Computed values

With DFT (PBE), we obtain for the point defect Vac_Ge^0 in ordered Ge1.5Si1.5N4 in R3 (28-atom cell) (remark: doubtful) a largest spin moment on one atom of 0.490 μB.
With B3LYP, we obtain for Bi2 Mn1 Se2 Te2 in P1 a largest spin moment on one atom of 4.385 μB.
With DFT (r2SCAN), we obtain for an isolated sheet of Bi2 Mn1 Te4 a largest spin moment on one atom of 4.229 μB.
Calculations on a neutral N vacancy (next to 1 Si) in ZnSiN2 in R3m (28-atom cell) with vdW-DF yield a largest spin moment on one atom of 0.233 μB.
As measured, RbNiCl3 (P63/mmc) has an ordered moment of 1.5 μB (hexagonal, for Ni, 4.2 K). With DFT (PBEsol), we obtain for RbNiCl3 in P63/mmc a largest spin moment on one atom of 1.411 μB.
With DFT (PBE), we obtain for the (0001) surface of hcp Gd in P63/mmc (8.7 Å film) a largest spin moment on one atom of 7.046 μB.
Calculations on an isolated sheet of Cr1 Ge1 Te3 with DFT (PBEsol) yield a largest spin moment on one atom of 2.801 μB.
Experimentally, NaNiO2 (C2/m) has an ordered moment of 1 μB (monoclinic Jahn-Teller distorted layered structure, powder, for Ni, neutron diffraction). With hybrid DFT (HSE06), we obtain for O'3-NaNiO2 in C2/m a largest spin moment on one atom of 0.884 μB.